r²SCAN predicts that a (100) thin film of FeCoNi intermetallic (t_film ≈ 12 Å, surface ∥ parent {0001}_hex, Pt replacing the outermost Co) has a density of electronic states g(E) within roughly 0.2 eV on either side of the Fermi level of 0.670 states/eV per atom, a degree of spin polarisation around EF of -56.69 % and a max. atomic spin moment ms of 2.789 Bohr magnetons.

As measured, YNi5 (P6/mmm) has a volume of 13.65 Å³/atom (diffraction). rSCAN predicts that YNi5 (space group P6/mmm) has a mean atomic volume of 13.2 Å^3/atom.

MACE-MPA-0 (machine-learned potential) gives the (010) face of Ir3Pt intermetallic (space group Pmmn) (7.7 Å thick film) a surface energy of 2.60 J m⁻².

PBEsol gives a (100)-oriented ordered PdGe0.5Si0.5 surface (space group Pmn21) (7.0 Å thick film) a work function Φ of 4.63 eV.

HSE06@PBE gives a freestanding sheet of Ge2BiSb3Te8 (space group Pm) (1 ML) (remark: doubtful) an electron affinity of 3.98 eV.

PBEsol gives ordered K5AuAs1.5P0.5 (space group P3m1) a mean atomic volume of 33.0 Å^3/atom.

PBE0@PBE gives a freestanding sheet of ordered SnS0.5Se0.5 (space group Pmc21) (1 ML) a valence band maximum below the vacuum level of 5.02 eV.

r²SCAN gives a (10-10) thin film of InGaAlAs3 (indium gallium aluminum arsenide) (around 7 Å in thickness, indices relative to the ordered structure's axes) a valence band maximum below the vacuum level of 5.12 eV.

Measurements on Ta2O5 (phase not stated) find an electron affinity of 3.3 eV. PBEsol gives the (010) surface of Ta2O5 (space group Cmmm) (19.7 Å film) an electron affinity of 4.80 eV.

PBEsol predicts that Al substituting for Zn (site 4 of 4) in MgZn2O3 (space group P3m1) (1 in 12) has a cell parameter a of 3.262 Å, a c-axis length of 15.45 Å, a ⟨d⟩ from the doped site to its 4 NNs of 1.804 Å and a change in average atomic volume of 0.026 %.

PBE predicts that Ba2CaHf2ZrO9 (space group Amm2) has an average distance between Zr and its 6 nearest neighbours of 2.101 Å.

HSE06 gives Al substituting for Ge (site 2 of 3) in Ge3Si3N8 (space group Pm) (1 in 6) a theoretical widest gap in the density of states around EF of 4.034 eV and a theoretical ε(lowest unoccupied) − ε(highest occupied) of 0.000 eV.

r2SCAN+rVV10 predicts that As_Sb in rhombohedral Sb (space group R-3m) (1 out of 32) (remark: doubtful) has a density of electronic states g(E) within roughly 0.4 eV on either side of the Fermi level of 0.144 states/eV per atom.

LDA predicts that a freestanding sheet of CdI2-type MgCl2 (1 ML) has a valence band maximum below the vacuum level of 8.44 eV.

PBEsol gives Ti_Nb (site 1 of 2) in TaNbO5 (tantalum niobium oxide) (space group Pmm2) (1 out of 4) a theoretical widest gap in the density of states around EF of 1.678 eV and a theoretical ε(lowest unoccupied) − ε(highest occupied) of 0.000 eV.

PBEsol gives Ti_Pt^{×} (site 3 of 7) in TiPt7Si8 (titanium platinum silicide) (space group Pm) (32-atom simulation cell, with respect to the elemental phases) an energy of formation of 0.43 eV.

MACE-MPA-0 (machine-learned potential) predicts that ordered Hf0.5Ti0.5Si0.5Ge0.5 (space group Pm) has a heat of formation of -0.68 eV per atom.

PBEsol predicts that Sb_Mg in MgTe (magnesium telluride) (space group I4/mmm) (12.5% Sb-doped, under +1.5% (001) epitaxial strain) (remark: doubtful) has a total magnetization of the cell of 0.092 Bohr magnetons and a max. atomic spin moment ms of 0.017 Bohr magnetons.

Measurements on bulk CdO (phase not stated) find a band gap of 0.84 eV (100 K, indirect, thermoreflectance). PBE+D3 gives the (11-20) surface of wurtzite CdO (space group P63mc) (3.6 Å film) a theoretical energy gap of 1.32 eV.

WC gives a (11-20)-oriented O3-type NaCoO2 surface (8.7 Å thick film) (remark: doubtful: it includes the strain energy of another functional's geometry) a surface energy of 1.89 J m⁻².

PBEsol gives a neutral Se vacancy in a sheet of GaSe (under -0.8% of biaxial strain in its plane, 36-atom cell, Ga-rich) an energy of formation of 1.50 eV.

PBEsol gives V_As^{×} in cubic AlAs (simulation box of 32 atoms) a mean radial displacement of the defect's first coordination shell (positive outward) of -0.261 Å and a max. displacement of host atoms of 0.261 Å.

PBE gives P_Se^{×} (3-fold site) in a sheet of AgP2BiSe6 (simulation box of 30 atoms) (remark: doubtful) a total magnetization of the cell of 0.500 Bohr magnetons and a max. atomic spin moment ms of 0.074 Bohr magnetons.

PBEsol predicts that V_Ge^{×} (site 3 of 3) in ordered Ge1.5SnSi0.5N4 (space group Pm) (28-atom simulation cell, with respect to the elemental phases) has an energy of formation of 9.19 eV.

PBEsol predicts that the (11-20) surface of delafossite CuInO2 (space group R-3m) (8.3 Å film) has an electron affinity of 4.30 eV.

PBEsol gives the (100) face of Mn2As (manganese arsenide) (space group P4/nmm) (3.6 Å thick film) a density of electronic states g(E) within roughly 0.2 eV on either side of the Fermi level of 0.924 states/eV per atom, a degree of spin polarisation around EF of -29.77 % and a max. atomic spin moment ms of 3.162 Bohr magnetons.

In experiments on unstrained TiO2 (anatase, I41/amd), a = 3.793, c = 9.512 Å. PBE predicts that anatase TiO2 (space group I41/amd) (biaxially strained by +2.4% in the (001) plane) has a cell parameter a of 3.894 Å and a c-axis length of 9.387 Å.

PBE predicts that the (100) face of LiCu3 intermetallic (space group I4/mmm) (5.5 Å thick film) has a surface energy of 1.11 J m⁻².

SevenNet-0+D3(BJ) (machine-learned potential) gives a freestanding sheet of MoSeTe (space group R3m) (4-layer slab) an energy of cleavage of 0.58 J m⁻².

PET-OMAD-S (machine-learned potential) gives a (10-10)-oriented cinnabar HgTe surface (14.3 Å thick film) a surface energy of 0.25 J m⁻².

PBEsol predicts that a (110)-oriented chalcopyrite MgSnAs2 surface (space group I-42d) (4.3 Å thick film) has a valence band maximum below the vacuum level of 5.45 eV.

PBE+D3(BJ) predicts that a freestanding sheet of LuLaTe6 (lutetium lanthanum telluride) (space group Amm2) (1 ML) (remark: doubtful) has an energy of cleavage of 0.57 J m⁻².